{"compound": "orthorhombic MoGaO4", "space_group": "Cmmm", "method": "DFT-PBEsol", "density of electronic states g(E) within roughly 0.2 eV on either side of the Fermi level [states/eV per atom]": 0.243, "shear modulus (VRH average) [GPa]": 112.0, "Hill Young's modulus EH [GPa]": 288.7, "Poisson's ratio (Voigt–Reuss–Hill average)": 0.289, "isotropic aggregate VP [km/s]": 7.870, "aggregate shear-wave velocity VS [km/s]": 4.284}
{"compound": "Pb6CdSTe6", "space_group": "R3m", "system": "-0.75% biaxial strain in the (0001) plane", "method": "MACE-MPA-0 (machine-learned potential)", "wavenumber of the lowest-lying optical phonon at the Brillouin zone centre (negative if imaginary) [1/cm]": 18.86}
{"compound": "monoclinic Mg2Zn3Se3TeS", "space_group": "Cm", "method": "DFT-PBEsol", "electron effective mass m* [m₀]": 0.14}
{"compound": "tetragonal LaCuAu2", "space_group": "I4/mmm", "method": "hybrid DFT (HSE06)", "average volume per atom [Å³ per atom]": 22}
{"compound": "zircon-type YVO4", "system": "shear strain of +3% between the [001] and [100] directions", "method": "MACE-MPA-0+D3(BJ) (machine-learned potential)", "strain energy [meV atom⁻¹]": 1.545, "τ [GPa]": 1.187}
{"compound": "monoclinic Se2Te", "space_group": "C2", "method": "r2SCAN+D3(BJ)", "remark": "doubtful: it relaxed to a cell whose proportions differ from the given one's by over 8%", "wavenumber of the lowest-lying optical phonon at the Brillouin zone centre (negative if imaginary) [1/cm]": 103.1}
{"compound": "γ′-Ni3Al", "space_group": "Pm-3m", "system": "(110) plane strained biaxially by +3.6%, remaining dimensions unchanged", "method": "hybrid DFT (HSE06)", "wavenumber of the lowest-lying optical phonon at the Brillouin zone centre (negative if imaginary) [1/cm]": 185.4}
{"compound": "Zr2Se", "space_group": "P63/mmc", "system": "+1% biaxial strain in the (11-20) plane", "method": "PET-MAD-S 1.6 (machine-learned potential)", "average volume per atom [Å³ per atom]": 22, "lab value": "unstrained Zr2Se (Pnnm): volume 19.98 Å³/atom (diffraction)"}
{"compound": "FeB-type TiSi", "space_group": "Pnma", "system": "+1.6% (100) biaxial strain", "method": "DFT (r2SCAN)", "longest Si–X distance (X = first-shell neighbor) [Å]": 2.750, "εzz (z normal to the (100) plane) [%]": -1.279}
{"compound": "monoclinic HfSe3", "space_group": "P21/m", "system": "-1% (001) biaxial strain", "method": "r2SCAN+rVV10", "calculated minimum direct band gap [eV]": 0.696}
{"compound": "rhombohedral In4AlAs3Sb2", "space_group": "R3m", "system": "-1.5% (0001) biaxial strain", "method": "MACE-MPA-0 (machine-learned potential)", "average volume per atom [Å³ per atom]": 30}
{"compound": "orthorhombic CdZn4SeTe4", "space_group": "Imm2", "method": "vdW-DF3-opt2", "calculated minimum direct band gap [eV]": 0.848}
{"compound": "rhombohedral FeAlH6", "space_group": "R-3", "method": "DFT-PBEsol", "aggregate shear-wave velocity VS [km/s]": 3.114, "elastic Debye temperature θD [K]": 552.0}
{"compound": "tetragonal MoRe8", "space_group": "I4/mmm", "method": "PET-OMat-S (machine-learned potential)", "remark": "without LO-TO splitting", "top zone-centre optical mode [1/cm]": 197}
{"compound": "α-nitrogen (N)", "system": "3 GPa", "method": "vdW-DF3-opt1", "average volume per atom [Å³ per atom]": 15}
{"compound": "trigonal Cs2LiIrCl6", "space_group": "P-3m1", "method": "DFT-PBEsol", "compression modulus [GPa]": 13}
{"compound": "monoclinic AgSeO3", "space_group": "P21/m", "method": "DFT-PBEsol", "shear modulus (VRH average) [GPa]": 35.63, "Hill Young's modulus EH [GPa]": 93.40, "Poisson's ratio (Voigt–Reuss–Hill average)": 0.311, "isotropic aggregate VP [km/s]": 4.496, "aggregate shear-wave velocity VS [km/s]": 2.356}
{"compound": "rhombohedral TeS2", "space_group": "R-3m", "method": "rev-vdW-DF2", "calculated minimum direct band gap [eV]": 0.329}
{"compound": "cubic LaScAl2", "space_group": "Fm-3m", "method": "DFT (LDA)", "density of electronic states g(E) within roughly 0.2 eV on either side of the Fermi level [states/eV per atom]": 0.388, "mean magnitude of the group velocity on the Fermi surface [10⁵ m/s]": 4.146}
{"compound": "rhombohedral Ru5Al2", "space_group": "R-3m", "method": "DFT-PBEsol", "remark": "without LO-TO splitting", "top zone-centre optical mode [1/cm]": 341}
{"compound": "monoclinic La2LuScO6", "space_group": "P21/c", "method": "hybrid DFT (HSE06)", "calculated band gap [eV]": 6.1}
{"compound": "beta-AgAlO2", "method": "PET-OMat-S (machine-learned potential)", "average volume per atom [Å³ per atom]": 13, "lab value": "volume 12.73 Å³/atom (diffraction)"}
{"compound": "orthorhombic GeTe", "space_group": "Cmcm", "method": "vdW-DF-C09", "remark": "doubtful: it relaxed to a cell whose proportions differ from the given one's by over 8%", "density of electronic states g(E) within roughly 0.2 eV on either side of the Fermi level [states/eV per atom]": 0.238, "mean magnitude of the group velocity on the Fermi surface [10⁵ m/s]": 5.131}
{"compound": "tetragonal NaAgGa2Te4", "space_group": "I-4", "system": "(001) plane strained biaxially by -2.25%, remaining dimensions unchanged", "method": "hybrid DFT (HSE06)", "wavenumber of the lowest-lying optical phonon at the Brillouin zone centre (negative if imaginary) [1/cm]": 21.73}